DFT results

formula	symmetry	system	theory	average volume per atom [Å³/atom]	measured
KTiO3	C2/m, no. 12	-	PBEsol	12.2	-
V2Pd	P4/nmm, no. 129	-	revTPSS	13.6	-
AgAuAl2	Pm, no. 6	(1+1) SL	HSE06	17.1	-
CuInTe2	Pmn2_1, no. 31	-	PBEsol	29.6	CuInTe2 (I-42d): volume 29.33 Å³/atom (diffraction)
CsBrCl2	R-3m, no. 166	-	PBEsol	31.9	-
Ga2Te3	I41md	-	PET-OMat-S (machine-learned potential)	37.2	-
Li4AgAuSb2	P-4m2	1 + 1 superlattice	PET-MAD-S 1.6 (machine-learned potential)	17.9	-
Sc4Ag2MgCu	C2/m, no. 12	(2+2) SL	MACE-MPA-0 (machine-learned potential)	20.2	-
SnSb	Pmma, no. 51	(1+1) SL	PET-OMAD-S (machine-learned potential)	27.6	SnSb (Fm-3m): volume 28.79 Å³/atom (diffraction)
KRbCu2C4	P4/mmm, no. 123	(2+2) SL	PBEsol	23.3	-
HfZrSiGeSe8	P2	2 + 2 superlattice	PBEsol	22.0	-
InCl	Fm-3m	-	PBEsol	30.8	InCl (P213): volume 29.56 Å³/atom (diffraction)
HfTaS2Se2	Cm, no. 8	-	rVV10	22.6	-
HfZrTa2Ge2	I4mm, no. 107	-	PBEsol	18.1	-
Sr3MgSe4	P4/mmm, no. 123	-	PBEsol	27.8	-
Zr6MnInBi	P-6, no. 174	-	PBEsol	21.2	-